PBEsol+D3(BJ) predicts that Zn4Sn3SiP8 (C2) (+2.4% biaxial strain parallel to (001), zero out-of-plane strain) has a computed energy gap of 0.89 eV.
BLYP predicts that MoPdNi2Ge2 (P4mm) (+5.4% shear deformation between [110] and [001]) has a computed energy gap of 0.00 eV.
M06-2X predicts that hexagonal tungsten silicide (P6222) has a computed energy gap of 2.58 eV. As measured, WSi2 (hexagonal, P6222) has a band gap of 0.4 eV (film, thermal gap from intrinsic region above 800 K, metastable phase, sheet resistivity vs temperature).
PBEsol predicts that Cd3HgSe2Te2 (Amm2) has a computed energy gap of 0.00 eV.
HSE12 gives CrOsCo4Al2 (R-3m) a computed energy gap of 0.00 eV.
r2SCAN+D3(BJ)-ATM+SOC predicts that Zr4Pt4SnGeSi2 (Pm) has a computed energy gap of 1.17 eV.
LDA gives wurtzite indium monoantimonide (under uniaxial strain of -2.4% in the [0001] direction) a computed energy gap of 0.00 eV. In the lab, unstrained InSb (zincblende, F-43m) shows a band gap of 0.18 eV (298 K).
HSE06 predicts that Mg3NbAu4 (P4/mmm) has a computed energy gap of 0.00 eV.
PBEsol gives PbTiGeO5 (C2/c) (cell parameters taken from CaTiGeO5) a computed energy gap of 1.63 eV.
HSE06+D3 gives SeO3 (Cmcm) (at 4 GPa) a computed energy gap of 3.89 eV.
r2SCAN gives BeZnTe2 (Pna21) a computed energy gap of 2.36 eV.
BEEF-vdW predicts that IrMn (P4/mmm) (+1.2% shear strain between [110] and [001]) has a computed energy gap of 0.00 eV.
HSE06 gives GaB4AsSb4 (Cm) (-1.2% biaxial strain in the (001) plane) a computed energy gap of 0.48 eV.
HSE06+D3(BJ) gives C2H4N4 (P21/c) (at 1.5 GPa) a computed energy gap of 6.36 eV.
r2SCAN predicts that Co3IrGe4 (C2/m) has a computed energy gap of 0.00 eV.
HSE06+D3 predicts that GaS (R-3m) (at 1 GPa) has a computed energy gap of 2.36 eV. Experiment gives GaS (3-layer polytype, R-3m) a band gap of 2.55 eV (film, room-temperature photoluminescence).